DFT results

Crystal; Space group; System; Functional; Remark; Result; measured
CeFeCoP2; I-4m2; -; HSE06 hybrid DFT; -; theoretical bandgap energy 0.00 eV; -
TlGaCl2F4; C2/m; -; BLYP; -; E_form -1.74 eV per atom; -
Cd1 Mg2 Te4 Zn1; #111; -; GGA-PBEsol; -; total (electronic + ionic) dielectric constant 9.6; -
ScAuGaAl4; P4/mmm; -; DFT-LDA; -; DOS within ~0.2 eV of EF 0.369 states/eV per atom; -
Si1 Sn1; #44; uniaxial strain ε = -4.5% along [001]; r2SCAN meta-GGA; -; "cell parameter a 4.283 angstrom; b lattice parameter 7.474 angstrom; c-axis lattice parameter 6.993 angstrom; theoretical density 4.356 g/cm^3; mean nearest-neighbour distance 2.474 angstrom; shortest Si nearest-neighbour distance 2.363 angstrom"; -
Pt2 Zr3; #164; -; GGA-PBEsol; -; bulk modulus B0 135 GPa; -
Au1 Hg1 Rb1 S2; #67; -; HSE06 hybrid DFT; -; lowest optical-branch frequency at the BZ center (negative for an imaginary mode) -25.36 cm⁻¹; -
double perovskite Ba₂YSbO₆; -; -; r2SCAN meta-GGA; -; theoretical bandgap energy 4.68 eV; -
wurtzite boron monophosphide; #186; -3% isotropic strain within the (0001) plane; HSE06 hybrid DFT; -; theoretical lowest direct band-gap energy E_dir 3.515 eV; BP (F-43m): smallest direct gap 4.25 eV (film, photo- and electroreflectance)
zinc silicon nitride (ZnSiN₂); #166; at 4 GPa; GGA-PBEsol; without LO-TO splitting; top zone-centre optical mode 736 cm⁻¹; -
NiAgZn5; P4/mmm; -; MACE-MPA-0 (machine-learned potential); without LO-TO splitting; top zone-centre optical mode 220 cm⁻¹; -
Cs1 In1 Se2; #119; fixed CsInTe₂ cell; MACE-MPA-0 (machine-learned potential); -; lowest optical-branch frequency at the BZ center (negative for an imaginary mode) 24.88 cm⁻¹; -
rock-salt barium monotelluride; -; -; M08-HX; -; theoretical bandgap energy 4.27 eV; -
Hf2RuZn; P4/mmm; -; r²SCAN+rVV10; -; "DOS within ~0.2 eV of EF 0.286 states/eV per atom; mean Fermi velocity ⟨vF⟩ 4.090 10⁵ m/s"; -
Ga1 Pt1 Zr1; #194; uniaxial strain ε = +1.5% along [112̄0]; SOGGA; doubtful; elastic strain energy 2.840 meV atom⁻¹; -
HfAuAl; P63/mmc; -; GGA-PBEsol; -; average volume per atom 17.6 Å^3/atom; -